Computed values

Compound; Space group; System; Method; Remark; Result; measured
orthorhombic AgCuV3; Cmcm; -; DFT (r2SCAN); -; "electronic DOS in a window of about ±0.4 eV centered on the Fermi energy 0.775 states/eV per atom; highest zone-center phonon frequency of the computed cell 308.3 cm-1; mixing energy relative to V3Ag2 and V3Cu2 in the I4/mmm structure 53.91 meV/atom"; -
monoclinic O6Pd2PtRh3; C2/m; -; DFT (PBEsol); -; enthalpy of formation -0.59 eV per atom; -
orthorhombic Au2Ca; Imma; -; DFT (r2SCAN); -; electronic DOS in a window of about ±0.2 eV centered on the Fermi energy 0.295 states/eV per atom; -
orthorhombic Br3NaSn; Cmc2_1; +1.5% biaxial strain in the (010) plane; r2SCAN+rVV10; -; "lattice constant a 4.322 Å; b-axis lattice constant 20.15 Å; c 7.366 Å; density 3.948 g/cm^3; ⟨dNN⟩ 2.864 Å; shortest bond length from Sn to its first coordination sphere 2.717 Å"; -
V4GaSi; P4/mmm; -; DFT (PBEsol); -; "electronic DOS in a window of about ±0.2 eV centered on the Fermi energy 0.770 states/eV per atom; arithmetic mean of the Voigt and Reuss shear moduli 92.65 GPa; Hill-averaged Young's modulus 238.9 GPa; C11 268.8 GPa; C12 172.7 GPa; C13 124.3 GPa"; -
rhombohedral CuPd2Sn4; R-3m; +0.8% biaxial strain in the (10-10) plane; MACE-MPA-0 (machine-learned potential); -; wavenumber of the lowest-lying optical phonon at the Brillouin zone centre (negative if imaginary) 46.14 cm-1; -
Li3SO4F; P-43m; -; SevenNet-l3i5 (machine-learned potential); -; enthalpy of formation -2.05 eV per atom; -
Zn4SSe2Te; I-42m; -; DFT (PBEsol); -; wavenumber of the lowest-lying optical phonon at the Brillouin zone centre (negative if imaginary) 66.37 cm-1; -
TaAlSeCl4; C2; -; DFT (r2SCAN); -; volume 30.0 A^3/atom; -
monoclinic As2BrCClSr2; Cm; -1% uniaxial strain along [010]; SevenNet-0+D3(BJ) (machine-learned potential); doubtful: it relaxed to a cell whose proportions differ from the given one's by over 8%; wavenumber of the lowest-lying optical phonon at the Brillouin zone centre (negative if imaginary) 49.02 cm-1; -
CuAu-ordered CuInS2; -; +2% biaxial strain in the (100) plane; hybrid DFT (HSE06); -; volume 22.1 A^3/atom; unstrained CuInS2 (I-42d): volume = 21.22 Å³/atom (diffraction)
hexagonal GeLaSi; P6/mmm; -; BLYP; -; electronic DOS in a window of about ±0.2 eV centered on the Fermi energy 0.709 states/eV per atom; -
tetragonal AuCl3Cs3K; P4/mmm; -; MACE-MPA-0 (machine-learned potential); -; incompressibility 13 GPa; -
trigonal S7SeTa2W2; P3m1; -; rVV10; -; wavenumber of the lowest-lying optical phonon at the Brillouin zone centre (negative if imaginary) 13.96 cm-1; -
cubic AgInPdSc; F-43m; -; MACE-MPA-0 (machine-learned potential); -; wavenumber of the lowest-lying optical phonon at the Brillouin zone centre (negative if imaginary) 72.56 cm-1; -
tetragonal Sc3YZn4; P4/mmm; -; AM05; -; electronic DOS in a window of about ±0.2 eV centered on the Fermi energy 1.009 states/eV per atom; -